Simulation summary

At the DFT-LDA level, berlinite-type gallium phosphate (remark: doubtful) shows an orientationally averaged effective hole mass (harmonic average) of 6.475 m₀.
According to PET-OMat-S (machine-learned potential), SnSi$_{7}$ (P$\bar{4}$3m) has an average volume per atom of 22.0 A^3/atom.
According to PBE+D3(BJ)+U, Zn$_{2}$CdMgS$_{4}$ (P3m1) (uniaxial strain ε = -0.75% along [11$\bar{2}$0]) has an orientationally averaged effective hole mass (harmonic average) of 0.607 m₀, an energy relative to the unstrained structure of 0.251 meV atom⁻¹ and a stress along the uniaxial loading direction (positive for tension) of -0.490 GPa.
According to GFN1-xTB (tight binding), W2Mo2S3Se5 (P3m1) (+1.5% biaxial strain in the (0001) plane) has an electron band mass of 0.89 m₀.
At the PET-OMat-S+D3(BJ) (machine-learned potential) level, lithium tetraiodoaluminate (LiAlI$_{4}$) (P$\bar{4}$m2) shows an average volume per atom of 33.1 A^3/atom.
According to PET-OMat-S (machine-learned potential), Al$_{6}$ZrBa (P4/mmm) has a ΔH$_{f}$ of -0.12 eV/atom.
According to DFT (PBEsol), MnSnO3 (R3c) (at 2.5 GPa) has a net magnetization of 0.99 μB per atom.
At the r2SCAN meta-GGA level, Cu4In3GaO8 (P2/m) (+3% uniaxial strain along [100]) (remark: doubtful) shows an orientationally averaged effective hole mass (harmonic average) of 2.794 m₀.
According to DFT-LDA, GeSiCSn (R3m) has an average volume per atom of 17.7 A^3/atom.
At the DFT (PBE) level, Mg4ZnO5 (R-3m) (+3% biaxial strain in the (10-10) plane, other dimensions held) shows an orientationally averaged effective hole mass (harmonic average) of 1.153 m₀, an energy relative to the unstrained structure of 19.28 meV atom⁻¹ and a mean in-plane normal stress in the tension-positive convention of 9.880 GPa.
At the PBE+D3(BJ) level, MoVSe$_{3}$Te (P3m1) shows a net magnetization of 0.14 μB per atom.
At the DFT (PBEsol) level, PbCdLi$_{2}$ (Fm$\bar{3}$m) shows an average volume per atom of 19.1 A^3/atom. In experiments on it, the volume is 18.71 Å³/atom (diffraction).
According to r2SCAN+D3(BJ), MoTiS$_{4}$ (P$\bar{6}$m2) (+2.25% [11$\bar{2}$0]/[1$\bar{1}$00] shear strain) has an average nearest-neighbor distance of 2.406 Å, a minimum first-shell distance around Mo of 2.407 Å and a longest Mo–X distance (X = first-shell neighbor) of 2.427 Å.
At the DFT (PBE) level, zinc-blende ZnS (F-43m) (remark: without LO-TO splitting) shows a maximum zone-center phonon frequency (no LO-TO splitting) of 267 cm⁻¹. As measured, it has a highest zone-centre phonon of 277 cm⁻¹ (Raman scattering at room temperature).
At the DFT (PBEsol) level, Cd$_{4}$Ni (Im$\bar{3}$m) (remark: without LO-TO splitting) shows a maximum zone-center phonon frequency (no LO-TO splitting) of 242 cm⁻¹.
At the DFT (PBEsol) level, lithium bismuthate (LiBiO$_{3}$) (R$\bar{3}$c) (biaxially strained by -3% in the (0001) plane) shows a theoretical band gap of 0.78 eV. In the lab, unstrained LiBiO3 (Pccn) shows an optical gap of 1.63 eV (diffuse reflectance).
According to DFT (PBE), Ti$_{2}$Zr$_{3}$HfN$_{6}$ (P$\bar{3}$m1) (uniaxial strain ε = +3% along [11$\bar{2}$0]) has a density of states N(E) averaged over approximately E$_{F}$ ± 0.4 eV of 0.350 states/eV per atom.
At the GW (G₀W₀@PBE) level, Li2O (Fm-3m) (+1.2% biaxial strain in the (110) plane) shows a theoretical band gap of 7.27 eV. Measurements on unstrained Li2O (Fm-3m) find an optical gap of 6.6 eV (optical absorption).
At the PBE+D3(BJ) level, Sb$_{2}$CO$_{5}$ (Imm2) shows an electron band mass of 0.56 m₀.
According to DFT (PBEsol), Cu$_{2}$Ni$_{2}$Rh (I4/mmm) (using the CoNi$_{2}$Cu$_{2}$ cell parameters) has a density of states N(E) averaged over approximately E$_{F}$ ± 0.2 eV of 1.316 states/eV per atom, an electron spin polarization in an energy window around E$_{F}$ of -47.95 % and a largest local magnetic moment (spin contribution) of 0.534 Bohr magnetons.
According to DFT (PBE), calcium orthostannate (Ca$_{2}$SnO$_{4}$) (Pbam) has a unit cell dimension a of 5.793 Å, a cell length b of 9.825 Å, a unit-cell edge length c of 3.303 Å, a D$_{calc}$ of 4.644 g/cm^3, an average nearest-neighbor distance of 2.179 Å and a minimum first-shell distance around Sn of 2.056 Å. In experiments on it, a = 5.75, b = 9.699, c = 3.266 Å (orthorhombic Pb2PtO4-type, powder XRD, on the paper's own axes).
At the DFT (PBE) level, Zn$_{3}$MgO$_{4}$ (Pm) (under 8 GPa pressure) shows a unit cell dimension a of 5.160 Å, a cell length b of 3.241 Å, a unit-cell edge length c of 5.581 Å, a D$_{calc}$ of 5.060 g/cm^3, an average nearest-neighbor distance of 1.957 Å and a minimum first-shell distance around O of 1.942 Å.
At the PET-MAD-S 1.6 (machine-learned potential) level, Al$_{4}$Ga$_{3}$PAs$_{6}$ (Cm) shows a Hill shear modulus of 40.97 GPa and a VRH Young's modulus of 102.4 GPa.
According to HSE06+D3(BJ), Sb$_{2}$AlAs$_{3}$ (P3m1) has a theoretical band gap of 0.19 eV.
According to PET-MAD-S 1.6 (machine-learned potential), an ultrathin sheet of tantalum disulfide (TaS$_{2}$) (-1.5% equibiaxial in-plane strain) has a lowest optical phonon frequency at Γ (imaginary shown as negative) of 202.6 cm⁻¹.
At the SevenNet-l3i5+D3(BJ) (machine-learned potential) level, phosphorus triiodide (PI$_{3}$) (P6$_{3}$) shows a bulk elastic modulus of 10 GPa.
According to r2SCAN meta-GGA, Ti$_{2}$SrPbO$_{6}$ (Fm$\bar{3}$m) (uniaxial strain ε = +2% along [001]) has an energy relative to the unstrained structure of 3.618 meV atom⁻¹ and a stress along the uniaxial loading direction (positive for tension) of 4.904 GPa.
At the DFT (PBEsol) level, Ti$_{2}$HfN$_{3}$ (P$\bar{3}$m1) (biaxially strained by +1.6% in the (11$\bar{2}$0) plane) shows an average volume per atom of 10.2 A^3/atom.
According to PBE+D3, Cd2STe (P-4m2) has a Hill shear modulus of 13.02 GPa, a VRH Young's modulus of 35.80 GPa, a stiffness matrix element C11 of 72.76 GPa, a stiffness matrix element C12 of 29.67 GPa and a stiffness matrix element C13 of 42.17 GPa.
At the AM05 level, Cu2NCl (P3m1) shows an average volume per atom of 14.2 A^3/atom.
According to r2SCAN meta-GGA, AlAs2GaIn2Sb2 (No. 42) (remark: doubtful: it includes the strain energy of another functional's geometry) has a ΔH$_{f}$ of -0.31 eV/atom.
At the DFT (PBEsol) level, V$_{3}$HfN$_{4}$ (R$\bar{3}$m) shows a theoretical band gap of 0.00 eV.